Simulation summary

crystal, symmetry, system, method, remark, result, measured
AlB2-type MoB2, -, under an applied pressure of 20 GPa, PET-OMAD-S (machine-learned potential), -, elastic constant C44 213.4 GPa; Poisson's ratio (Hill average) 0.257; longitudinal speed of sound in a polycrystal 9.036 km/s; transverse speed of sound in a polycrystal 5.168 km/s; elastic Debye temperature 853.0 K, "MoB2 (phase not stated) at ambient pressure: Debye temperature = 534 K (calorimetric, low-temperature heat capacity)"
YScInN3, "I4mm, No. 107", -, PET-MAD-S 1.6 (machine-learned potential), -, elastic constant C44 122.3 GPa; Poisson's ratio (Hill average) 0.237; longitudinal speed of sound in a polycrystal 7.238 km/s; transverse speed of sound in a polycrystal 4.249 km/s; elastic Debye temperature 597.0 K, -
NbC, "P-6m2, No. 187", -, PET-OMAD-S (machine-learned potential), -, elastic constant C44 68.18 GPa; Poisson's ratio (Hill average) 0.313; longitudinal speed of sound in a polycrystal 7.302 km/s; transverse speed of sound in a polycrystal 3.811 km/s; elastic Debye temperature 565.3 K, "NbC (Fm-3m): Debye temperature = 761 K (calorimetric, per gram-atom of alloy, low-temperature heat capacity); NbC (cubic, Fm-3m): Poisson's ratio = 0.22 (293 K)"
IrRhCu6, "P-6m2, No. 187", -, MACE-MPA-0 (machine-learned potential), -, elastic constant C44 42.17 GPa; Poisson's ratio (Hill average) 0.359; longitudinal speed of sound in a polycrystal 4.478 km/s; transverse speed of sound in a polycrystal 2.097 km/s; elastic Debye temperature 301.7 K, -
NbMoN2, P63/mmc, -, PET-OMat-S (machine-learned potential), -, elastic constant C44 247.0 GPa; Poisson's ratio (Hill average) 0.224; longitudinal speed of sound in a polycrystal 8.610 km/s; transverse speed of sound in a polycrystal 5.133 km/s; elastic Debye temperature 770.9 K, -
InGaN2, "R3m, No. 160", +1.5% [0001] uniaxial strain, GGA-PBEsol, -, "elastic constant C44 58.46 GPa; energy relative to the unstrained cell 2.342 meV/atom; uniaxial stress, positive in tension 4.115 GPa; Poisson's ratio (Hill average) 0.296; longitudinal speed of sound in a polycrystal 6.098 km/s; transverse speed of sound in a polycrystal 3.285 km/s", -
TiMoN, "P3m1, No. 156", -, PET-OMat-S (machine-learned potential), -, elastic constant C44 70.56 GPa; Poisson's ratio (Hill average) 0.300; longitudinal speed of sound in a polycrystal 7.130 km/s; transverse speed of sound in a polycrystal 3.808 km/s; elastic Debye temperature 548.7 K, -
scheelite-type BaWO4, I41/a, -, PET-OMAD-S (machine-learned potential), -, elastic constant C44 26.23 GPa; highest zone-centre vibration of the computed cell 909.5 cm⁻¹; Poisson's ratio (Hill average) 0.321; longitudinal speed of sound in a polycrystal 3.797 km/s; transverse speed of sound in a polycrystal 1.950 km/s; elastic Debye temperature 255.2 K, -
Heusler MgNi2In, Fm-3m, -, GGA-PBEsol, -, elastic constant C44 88.83 GPa; Poisson's ratio (Hill average) 0.339, -
B2 YZn, Pm-3m, -, GGA-PBEsol, -, "elastic constant C44 46.98 GPa; Drude plasma energy (mean over directions) 4.168 eV; resistivity times mean free path, ρλ (mean over directions) 10.04 10⁻¹⁶ Ω m²; Poisson's ratio (Hill average) 0.277; longitudinal speed of sound in a polycrystal 4.394 km/s; transverse speed of sound in a polycrystal 2.441 km/s", "C44 = 47.3 GPa (single crystal, single-crystal measurement)"
Sn2GeSi, "P-4m2, No. 115", -, PET-MAD-S 1.6 (machine-learned potential), -, elastic constant C44 31.61 GPa; Poisson's ratio (Hill average) 0.304; Vickers hardness (empirical estimate) 3.663 GPa; longitudinal speed of sound in a polycrystal 4.162 km/s; transverse speed of sound in a polycrystal 2.207 km/s; elastic Debye temperature 241.3 K, -
ZrTaSi2, "R-3m, No. 166", -, SevenNet-0 (machine-learned potential), doubtful: it relaxed to a cell whose proportions differ from the given one's by over 8%, elastic constant C44 108.8 GPa; Poisson's ratio (Hill average) 0.377; longitudinal speed of sound in a polycrystal 5.166 km/s; transverse speed of sound in a polycrystal 2.299 km/s; elastic Debye temperature 295.0 K, -
GaYN2, P-4m2, -, PET-OMat-S (machine-learned potential), -, elastic constant C44 24.28 GPa; Poisson's ratio (Hill average) 0.368; longitudinal speed of sound in a polycrystal 5.652 km/s; transverse speed of sound in a polycrystal 2.579 km/s; elastic Debye temperature 351.4 K, -
CaMgSi2O6, R-3, -, PET-OMAD-S (machine-learned potential), -, elastic constant C44 48.87 GPa; Poisson's ratio (Hill average) 0.237; longitudinal speed of sound in a polycrystal 8.921 km/s; transverse speed of sound in a polycrystal 5.235 km/s; elastic Debye temperature 773.5 K, "CaMgSi2O6 (C2/c): Debye temperature = 662 K (298 K, from elastic constants); CaMgSi2O6 (diopside, C2/c): Poisson's ratio = 0.26 (polycrystal, quasi-isotropic average), longitudinal speed of sound = 7.8 km/s (mean value for mineral), transverse speed of sound = 4520 m/s (isotropic Voigt-Reuss-Hill average from single-crystal elastic constants)"
TiMoGe, "P3m1, No. 156", -, PET-OMat-S (machine-learned potential), -, elastic constant C44 31.73 GPa; Poisson's ratio (Hill average) 0.394; longitudinal speed of sound in a polycrystal 4.688 km/s; transverse speed of sound in a polycrystal 1.960 km/s; elastic Debye temperature 257.9 K, -
Ti2AlCu, "P4mm, No. 99", -, PET-OMat-S (machine-learned potential), -, elastic constant C44 93.51 GPa; Poisson's ratio (Hill average) 0.294; longitudinal speed of sound in a polycrystal 6.117 km/s; transverse speed of sound in a polycrystal 3.304 km/s; elastic Debye temperature 441.8 K, -